With DFT-PBEsol, we obtain for CdZn3O4 [R3m] ((11-20) in-plane biaxial strain of -0.8%) a lowest q = 0 optical phonon frequency ν_opt (minus sign if imaginary) of 38.72 cm⁻¹. Calculations on Cs2NaAt3 [P-3m1] with DFT-PBEsol yield a maximum zone-centre vibrational frequency of the computational cell of 120.6 cm⁻¹. In experiments on unstrained CdGeAs2 (I-42d), a = 5.943, c = 11.216 Å (298 K, X-ray diffraction). In experiments on unstrained CdGeAs2 (chalcopyrite, I-42d), the density is 5.6 g/cm³ (pycnometric). Calculations on chalcopyrite CdGeAs2 [I-42d] (-1.5% uniaxial strain along [110]) with DFT-r2SCAN yield a cell length a of 5.937 Å, a c-axis length of 11.40 Å, a density of 5.538 g/cc, an average nearest-neighbor distance of 2.487 Å, a shortest As–neighbor distance in the first coordination shell of 2.439 Å and a longest As–neighbour distance in the first coordination sphere of 2.644 Å. Calculations on PN2Cl5 [P1] with r2SCAN+D3(BJ) yield an average volume per atom of 26.8 A^3/atom. In experiments on Ag2GeS3 (Cmc21), the formation enthalpy is -198 kJ/mol (298 K, EMF). Calculations on Ag2GeS3 [Cmc21] with AM05 (remark: doubtful: it includes the strain energy of another functional's geometry) yield a ΔH_f of -0.18 eV per atom. Calculations on SrCo2In2 [I4/mmm] with DFT-r2SCAN yield a lowest q = 0 optical phonon frequency ν_opt (minus sign if imaginary) of 46.82 cm⁻¹. Calculations on Zr3Pt2LiZn3 [P-62m] with DFT-PBEsol yield a density of electronic states g(E) within roughly 0.2 eV on either side of the Fermi level of 0.580 states/eV per atom. With SCAN, we obtain for ScPtAg [I4mm] a ΔH_f of -0.84 eV per atom. With DFT-PBEsol, we obtain for CuAl [Pnma] (at the lattice parameters of AuAl) a lowest q = 0 optical phonon frequency ν_opt (minus sign if imaginary) of 47.08 cm⁻¹. Experiment gives unstrained Li2O (Fm-3m) a volume of 8.19 Å³/atom (diffraction). Calculations on Li2O [Fm-3m] (+1.6% biaxial strain in the (110) plane) with DFT (LDA) yield an average volume per atom of 8.0 A^3/atom. Calculations on Ru2RhNiAl4 [Pmm2] (uniaxial [100] strain of -1%) with DFT-r2SCAN yield a cell length a of 2.979 Å, a unit-cell edge length b of 4.145 Å, a c-axis length of 8.319 Å, a density of 7.625 g/cc, an average nearest-neighbor distance of 2.519 Å and a shortest Rh–neighbor distance in the first coordination shell of 2.500 Å. Calculations on sulfur dioxide (SO2) [P21] (external pressure of 6 GPa) with vdW-DF-C09 yield a lowest q = 0 optical phonon frequency ν_opt (minus sign if imaginary) of 104.8 cm⁻¹. With DFT-r2SCAN, we obtain for MnFe2Ni [P4/mmm] (external pressure of 2.5 GPa) a cell length a of 3.527 Å, a c-axis length of 3.886 Å, a density of 7.740 g/cc, an average nearest-neighbor distance of 2.494 Å and an average nearest-neighbor distance at the 12-coordinate Mn site of 2.581 Å. With HSE12, we obtain for Ag2In2Zr2Te3Se3 [Pm] a calculated band gap of 0.76 eV. Calculations on GaSbNAs [Pmn21] with OFR2 yield a ΔH_f of 0.14 eV per atom. As measured, ZnSiO3 (phase not stated) has a formation enthalpy of -294.6 kcal/mol, or -2.555 eV/atom (298 K). With DFT (LDA), we obtain for zinc metasilicate (ZnSiO3) [R3c] a ΔH_f of -2.42 eV per atom. Calculations on CaYCuAl [F-43m] (at the lattice parameters of CaYCuGa) with DFT-HSE06 yield a calculated band gap of 0.00 eV. Calculations on ceria (CeO2) [Fm-3m] ((001) in-plane biaxial strain of -1.6%) with PET-OMat-S (machine-learned potential) yield a strain energy per atom of 8.398 meV per atom and an avg. in-plane stress (+ = tension) of -6.265 GPa. In experiments on TaGe2 (P6222), the resistivity is 70.5 μΩ cm (298 K). Calculations on tantalum digermanide (TaGe2) [P4/nmm] with DFT-PBEsol yield a phonon contribution to the basal-plane electrical resistivity at 300 K of 18.90 μΩ·cm, a phonon-induced electrical resistivity in the c direction at 300 K of 63.96 μΩ·cm, an electron-phonon coupling parameter of 0.372 and an electronic mean free path at T = 300 K of 6.931 nm. Calculations on TiMo3S6Te2 [P3m1] with BEEF-vdW yield a density of electronic states g(E) within roughly 0.4 eV on either side of the Fermi level of 0.286 states/eV per atom. With MGGAC, we obtain for RbK4CuO2Se [P4/mmm] an electron effective mass of 1.28 m0. Calculations on In2Al3P5 [I-4m2] (external pressure of 3 GPa) with DFT-r2SCAN (remark: without LO-TO splitting) yield a top zone-centre optical mode of 467 cm⁻¹. As measured, InN (P63mc) has a Debye temperature of 660 K (298 K). With PET-OMAD-S (machine-learned potential), we obtain for rock-salt indium nitride a Poisson's ratio (Voigt–Reuss–Hill average) of 0.257, a longitudinal sound velocity v_l (polycrystalline) of 5.989 km s⁻¹, a polycrystalline shear wave velocity of 3.424 km s⁻¹ and a Debye characteristic temperature from elastic data of 487.1 K. With DFT-r2SCAN, we obtain for NbW3 [Fm-3m] a bulk elastic modulus of 284 GPa. With r2SCAN+SOC, we obtain for YAu4In [Cmmm] an average volume per atom of 19.6 A^3/atom. Experimentally, unstrained ZnO (P63mc) has a highest zone-centre phonon of 551.7 cm⁻¹ (single crystal, 10 K, inelastic neutron scattering). With DFT-r2SCAN, we obtain for wurtzite zinc oxide [P63mc] ((10-10) in-plane biaxial strain of -1.2%) (remark: without LO-TO splitting) a top zone-centre optical mode of 548 cm⁻¹. Experimentally, Mn3Ge (D0_22, I4/mmm) has a saturation moment per atom of 0.23 μB (298 K, composition Mn3.4Ge). With DFT-r2SCAN, we obtain for Mn3Ge [P63/mmc] a total magnetic moment per atom of 2.61 μB/atom. With DFT-PBEsol, we obtain for AuNiSb [F-43m] an elastic stiffness constant C44 of 20.92 GPa, an isotropically averaged Drude plasma energy of 6.816 eV, a mean ρ_0 × λ over crystal directions of 8.523 10⁻¹⁶ Ω m², a Poisson's ratio (Voigt–Reuss–Hill average) of 0.416, a longitudinal sound velocity v_l (polycrystalline) of 3.686 km s⁻¹ and a polycrystalline shear wave velocity of 1.395 km s⁻¹. Experiment gives SiC (R3m) a volume of 10.35 Å³/atom (diffraction). With DFT-HSE06, we obtain for SiC [P42/mnm] an average volume per atom of 10.7 A^3/atom. With DFT-HSE06, we obtain for SrRuSi3 [I4mm] (on the lattice of SrRuGe3) a density of electronic states g(E) within roughly 0.2 eV on either side of the Fermi level of 0.468 states/eV per atom. With RPA@r2SCAN, we obtain for Mo3Rh2Ni [P-6m2] a ΔH_f of 0.01 eV per atom. With DFT-PBEsol, we obtain for SnCd2Zn2Te5 [R3m] a harmonic mean of the directional hole effective masses of 0.484 m0.